First-principles data

- BiAu2BaSb [P4/nmm]: DFT-HSE06 (remark: doubtful: it includes the strain energy of another functional's geometry) formation energy from the elements -0.6 eV atom⁻¹
- Ba2YTaO6 [I4/m], (100) surface, 11.8 Å film: MS1 calculated lowest direct bandgap 3.869 eV [lab value: bulk Ba2YTaO6 (Fm-3m): band gap 4.6 eV (powder, diffuse reflectance)]
- Nb2HfN (100) surface [P4/nmm], 6.5 Å thick layer: DFT-r2SCAN E_surf 2.5 J/m2
- MoScO2 (11-20) surface [R-3m], 4.5 Å thick layer: DFT-PBEsol (remark: doubtful: a missing or small moment may come from starting with too little spin, or none) calculated band-gap energy 0.0 eV
- Mg2Au3Ag3 [Immm], (010) surface, 9.6 Å film: DFT-r2SCAN mean nearest-neighbour distance 2.759 angstrom, slab thickness d between the centres of the outermost atoms 7.804 angstrom, minimum interatomic distance 2.642 angstrom
- BiInTe2 (11-20) surface [R-3m], 6.7 Å thick layer: vdW-DF-cx (remark: doubtful: it includes the strain energy of another functional's geometry) E_surf 0.6 J/m2
- Ni2FeMn3 (110) surface [P4/mmm], 8.1 Å thick layer: DFT-r2SCAN density of states within about 0.2 eV of the Fermi energy 0.425 states/eV per atom, degree of spin polarisation around EF -24.03 %, largest atomic spin magnetic moment 3.890 μ_B
- Pt3Zr2Si4 [P21/c]: DFT-HSE06 density of states within about 0.4 eV of the Fermi energy 0.270 states/eV per atom
- NbNaK2O4 (100) surface [I-4], 8.6 Å thick layer: DFT-r2SCAN (remark: doubtful: it includes the strain energy of another functional's geometry) E_surf 0.5 J/m2
- Y2MnGa3 [P63/mmc], (10-10) surface, 4.8 Å film: DFT-r2SCAN mean nearest-neighbour distance 2.793 angstrom, slab thickness d between the centres of the outermost atoms 3.530 angstrom, minimum interatomic distance 2.637 angstrom
- ZrCo3Ni3Ge6 [P31m], neutral Co vacancy, 39-atom cell: DFT (LDA) density of states within about 0.4 eV of the Fermi energy 0.701 states/eV per atom
- HfSnSe3 [P21/m], atomically thin sheet, 2-layer: optB88-vdW calculated band-gap energy 0.3 eV